DFT results

[HSE06] potassium sodium scandium fluoride K2NaScF6, (100)-oriented film, about 12 Å thick: calculated E_g (direct) = 6.893 eV
[r2SCAN] β-Mg2Si (111), 7.3 Å film: calculated E_g (direct) = 1.665 eV [measured: bulk Mg2Si (Fm-3m): smallest direct gap 2.17 eV (roughly, at 77 K, by reflectivity)]
[r2SCAN+SOC] Ga6PAs5 (100) in C2, 11.9 Å film: calculated E_g (direct) = 1.228 eV
[LDA+SOC] CdI2-type HfSe2, free-standing 2D crystal, 2 layers: calculated E_g (direct) = 1.043 eV [measured: bulk HfSe2 (1T, P-3m1): smallest direct gap 2.02 eV (reflectivity)]
[rVV10] W2SnS5Te in Cm (remark: doubtful: the gap is so narrow that the bands may be crossed or inverted): calculated E_g (direct) = 0.412 eV
[GW (G0W0@r2SCAN)] AgHS in Aem2, sheet, 2 layers: calculated E_g (direct) = 3.576 eV
[rev-vdW-DF2] Sn3S2Se4 in C2/m, free-standing 2D crystal, 2 layers: calculated E_g (direct) = 0.691 eV
[HSE06] CaC4O4 in I41/amd: calculated E_g (direct) = 5.600 eV
[vdW-DF3-opt2] Cd4ZnSeTe4 in R3m: calculated E_g (direct) = 0.273 eV
[HSE06] alpha-OsP4 in P21/c, (010) surface, 14.0 Å film: calculated E_g (direct) = 1.168 eV [measured: bulk OsP4 (h, triclinic, P-1): band gap 0.6 eV (powder, 450 to 500 K, thermal gap, twice the resistivity activation energy, resistivity vs temperature)]
[sX-LDA] Al2SbBi (110) in I-42d, 8.8 Å film: calculated E_g (direct) = 1.338 eV
[HISS] Ga2SiSe (110) in I-42d, 6.0 Å film: calculated E_g (direct) = 1.058 eV
[HSEsol] potassium mercury chloride K2HgCl4 in C2/m: calculated E_g (direct) = 4.077 eV
[HSE06@PBE] indium aluminum antimonide In2AlSb3 in Imm2: calculated E_g (direct) = 0.776 eV
[HSE06] SnSi8C (11-20) in R3m, 3.8 Å film: calculated E_g (direct) = 1.208 eV
[HSE06] B2PSb in R3m, (11-20) surface, 8.6 Å film: calculated E_g (direct) = 1.191 eV